Calculations on CsRbMgCrH6 (space group P3m1) (spins alternating (10-10) planes) with PBEsol+SOC yield a maximum site-projected spin moment of 1.912 μB and a maximum absolute site-resolved orbital moment m_orb of 0.005 μB.
With r2SCAN meta-GGA, we obtain for LaY₂RhPd₂Al₃ (space group Amm2) a ΔE_f of -0.90 eV atom⁻¹.
With SCAN0, we obtain for Ga2Al10AsP7Sb4 (space group Cm) a computed band gap of 1.04 eV.
With r2SCAN meta-GGA, we obtain for wurtzite-stannite copper zinc silicon selenide (P = 0.5 GPa) a cell length a of 7.723 Å, a unit-cell parameter b of 6.753 Å, a cell length c of 6.439 Å, a volumetric mass density of 5.305 g cm⁻³, an avg. NN distance r_NN of 2.337 Å and a distance from zinc to the closest atom in its first coordination shell of 2.432 Å. In the lab, Cu2ZnSiSe4 (Pmn21) shows a = 7.83, b = 6.737, c = 6.449 Å (295 K, X-ray powder diffraction, on the paper's own axes). In the lab, Cu2ZnSiSe4 (orthorhombic, Pmn21) at ambient pressure shows a density of 5.22 g/cm³ (experimental density).